Simulation summary

compound & symmetry & system & theory & result & experiment \\
\hline
TaLaO$_{4}$ & P$\bar{4}$m2, No. 115 & in the LuTaO$_{4}$ lattice & HSE06@PBE & theoretical band gap 3.3 eV & - \\
AlB2-type Ga$_{2}$Ba & - & - & PBE & volume 30 A^3/atom & - \\
Al$_{4}$TaZr & Imma, No. 74 & - & PBE & volume 17 A^3/atom & - \\
Sn$_{2}$Ti$_{2}$S$_{7}$Se & P3m1, No. 156 & - & HSE06 & theoretical minimum vertical band gap 0.614 eV & - \\
zinc-blende SiGe & - & - & GW (G₀W₀@PBEsol) & theoretical band gap 1.0 eV & Si0.5Ge0.5 (alloy, amorphous): optical gap = 1.45 eV (film, hydrogenated a-Si,Ge:H, about 50 at.% Ge, glow discharge, Tauc plot) \\
Bi$_{3}$Se$_{4}$ & R$\bar{3}$m, No. 166 & under uniaxial strain of +0.8% in the [11$\bar{2}$0] direction & PBE+D3(BJ) & volume 28 A^3/atom & unstrained Bi3Se4 (R-3m): volume = 29.67 Å³/atom (diffraction) \\
Sn$_{2}$TiZrS$_{8}$ & - & 2D sheet, in-plane ε$_{xx}$ = ε$_{yy}$ = +1.5% & PBE & IP 6.6 eV & - \\
InPt$_{4}$Gd & F$\bar{4}$3m, No. 216 & - & CHGNet 0.3.0 (machine-learned potential) & volume 19 A^3/atom & - \\
Zn$_{3}$S$_{2}$Se & Cm, No. 8 & under uniaxial strain of -2.4% in the [100] direction & HSE06@PBE & theoretical minimum vertical band gap 2.871 eV & - \\
AlGaSb$_{2}$ & P$\bar{4}$m2, No. 115 & - & MACE-MPA-0 (machine-learned potential) & volume 30 A^3/atom & - \\
NbV$_{2}$TiO$_{8}$ & Cmm2, No. 35 & under +4.5% shear between [001] and [100] & PBEsol & magnetization M 0.2 Bohr magnetons per atom & - \\
Zn$_{4}$Se$_{3}$Te & P3m1, No. 156 & - & PBE & theoretical minimum vertical band gap 0.596 eV & - \\